Formula  Symmetry  Case  Theory  Remark  Result  expt.
Ba₂SrTi₃O₉  Pmm2, no. 25  -1% uniaxial strain along [010]  DFT (r2SCAN)  -  volume 12.6 Å³/atom  -
Co2PtPd3Ni6  Pmm2  -  DFT-PBE  -  volume 12.5 Å³/atom  -
CdZn₃Te₄  P4̄3m, no. 215  -  GLLB-SC  -  calculated smallest direct gap 1.803 eV  -
NiAgPt₂  R3̄m, no. 166  -  MACE-MPA-0 (machine-learned potential)  -  energy of formation -0.03 eV/atom  -
Ca₄Bi₂PN  Amm2, no. 38  -  DFT-PBE  -  volume 26.9 Å³/atom  -
LiBeAs  P4/nmm, no. 129  +1.5% biaxial strain in the (110) plane  HSE06@PBE  -  calculated band gap 1.69 eV  -
ZrTiH₂  Pmmm, no. 47  +1% biaxial strain in the (010) plane  DFT-PBE  -  volume 11.7 Å³/atom  -
Ti₅C₂N₃  C2/m, no. 12  +0.5% biaxial strain in the (001) plane  DFT-PBE  -  volume 9.9 Å³/atom  -
HfZrN₂  P6̄m2, no. 187  P-6m2 order with 25% unlike pairs  PET-OMAD-S (machine-learned potential)  -  volume 11.5 Å³/atom  -
Rb2MnF6  Fm-3m  +0.8% biaxial strain in the (111) plane  DFT-PBEsol  -  volume 17.0 Å³/atom  unstrained Rb2MnF6 (Fm-3m): volume 16.64 Å³/atom (diffraction)
InSc₄N₅  I4/m, no. 87  -  DFT-PBE  -  hole mass (harmonic mean over directions) 0.448 m_e  -
MgZn3O4  Amm2  -1.6% uniaxial strain along [010]  HSE06@PBE  -  calculated band gap 2.98 eV  MgZn3O4 (alloy, P63mc): band gap 3.83 eV (film, optical absorption)
MgMnF₄  Cmmm, no. 65  -  LAK  doubtful: it includes the strain energy of another functional's geometry  energy of formation -3.52 eV/atom  -
SnGe₃Se₄  Pm, no. 6  -3.6% uniaxial strain along [010], other dimensions held  rev-vdW-DF2  -  energy relative to the unstrained cell 8.869 meV/atom; uniaxial stress, positive in tension -3.235 GPa  -
PtNi₃  R3̄m, no. 166  spins ferromagnetic  DFT-PBEsol  -  calculated band gap 0.00 eV  -
Li₇Mg  P6̄m2, no. 187  -  MACE-MPA-0 (machine-learned potential)  -  volume 20.1 Å³/atom  -
L12 NbRu₃  -  -0.8% biaxial strain in the (001) plane  DFT (r2SCAN)  -  lowest optical phonon at the zone centre (negative if imaginary) 137.6 cm⁻¹  -
Pt2NiCu3  P-3m1  -  DFT-PBE  -  lattice constant a 2.691 Å; lattice constant c 12.73 Å; density 13.30 g/cm³; mean distance to the nearest neighbour 2.597 Å  -
IrNi₃Si₈  P4/mmm, no. 123  -  GFN1-xTB (tight binding)  -  lowest optical phonon at the zone centre (negative if imaginary) -114.2 cm⁻¹  -
Li₂TaNbO₆  P4/m, no. 83  -  HSE06@PBE  -  calculated smallest direct gap 4.229 eV  -
TaNbP₂  Pm, no. 6  -  r2SCAN+rVV10  doubtful: it includes the strain energy of another functional's geometry  energy of formation -0.50 eV/atom  -
MgZnCl₄  C2/m, no. 12  +1.6% biaxial strain in the (100) plane  PBE+D3(BJ)  -  lowest optical phonon at the zone centre (negative if imaginary) 87.56 cm⁻¹  -
TiSiN₂O  Cc, no. 9  -  MACE-MPA-0 (machine-learned potential)  -  energy of formation -1.74 eV/atom  -
In₂GaSb₃  C222₁, no. 20  -  MACE-MPA-0 (machine-learned potential)  -  volume 33.8 Å³/atom  -